DFT results

Experiment gives Li3O4P (γ, Pnma) a band gap of 8.0 eV (single crystal). Within r2SCAN-L, tetragonal Li3O4P (I-42m) is found to have a calculated direct gap Eg,dir of 7.005 eV.

Within rev-vdW-DF2, monoclinic Br2ISc (C2/m) (-1.2% isotropic strain within the (001) plane) is found to have a calculated direct gap Eg,dir of 2.438 eV.

rhombohedral CdSeTeZn (R3m) was studied in GW (G₀W₀@HSE06), where its calculated direct gap Eg,dir equals 1.149 eV.

Within DFT-HSE06, an ultrathin sheet of Se3Sn4Te (both in-plane lattice constants changed by +0.75%) is found to have a calculated direct gap Eg,dir of 1.528 eV and a directional harmonic mean hole mass ⟨1/mh*⟩⁻¹ of 0.204 mₑ.

Within evGW0@r2SCAN, Ta3NbO10 (P1) is found to have a calculated direct gap Eg,dir of 4.878 eV.

Within r2SCAN+D3(BJ), monoclinic C5H4Br2OS2 (C2/c) (at p = 1 GPa) is found to have a calculated direct gap Eg,dir of 2.608 eV.

As measured, MgO3Zn2 (alloy, P63mc) has a band gap of 3.99 eV (film, optical transmission). Within DFT-PBEsol, trigonal MgO3Zn2 (P3m1) is found to have a calculated direct gap Eg,dir of 1.159 eV.

Experiment gives Ga0.6In0.4P (alloy, F-43m) an optical gap of 1.85 eV (continuous film 3-3.5 nm thick on GaP(111), ion-implanted and annealed, light absorption edge extrapolation). Within DFT-HSE06, orthorhombic Ga3In2P5 (Imm2) is found to have a calculated direct gap Eg,dir of 1.918 eV and a directional harmonic mean hole mass ⟨1/mh*⟩⁻¹ of 0.252 mₑ.

In experiments on unstrained CdO3Ti (Pnma), the band gap is 2.8 eV (powder, diffuse reflectance). orthorhombic CdO3Ti (Pnma) (ε_[001] = -0.8%, uniaxial) was studied in DFT-HSE06, where its calculated direct gap Eg,dir equals 3.705 eV and its median ħω of optical transitions equals 6.953 eV.

Tl2SCl4Br2 (I4/mmm) (on the lattice of Tl2SeCl4Br2) was studied in DFT-r2SCAN, where its calculated direct gap Eg,dir equals 2.225 eV.

Measurements on Ga2Te5 (I4/m) find a smallest direct gap of 1.36 eV (film, optical absorption corrected for scattering). orthorhombic Ga2Te5 (Cmc2_1) (ε_[100] = -0.8%, uniaxial) was studied in HSE06+D3, where its calculated direct gap Eg,dir equals 1.484 eV.

Within DFT-HSE06, monoclinic O8Ti3Zr (Pm) (ε_[010] = -1.2%, uniaxial) is found to have a calculated direct gap Eg,dir of 4.316 eV.

In the lab, Kr (solid, Fm-3m) at ambient pressure shows a band gap of 11.6 eV (single crystal). Within HSE06+D3, cubic Kr (Im-3m) (at p = 1.5 GPa) is found to have a calculated direct gap Eg,dir of 8.782 eV.

In experiments on GeO2 (rutile, P42/mnm), the band gap is 4.68 eV. Within DFT-HSE06, GeO2 (Pa-3) is found to have a calculated direct gap Eg,dir of 3.213 eV.

orthorhombic NiO3Sc (Pnma) (antiferromagnetic order between adjacent (010) planes) was studied in DFT-HSE06, where its calculated direct gap Eg,dir equals 1.794 eV and its highest spin magnetic moment among all atomic sites equals 0.947 μB.

As measured, Nb2O5 (orthorhombic, Pbam) has a band gap of 3.5 eV. Within DFT-HSE06, Nb2O5 (Pmma) is found to have a calculated direct gap Eg,dir of 3.387 eV.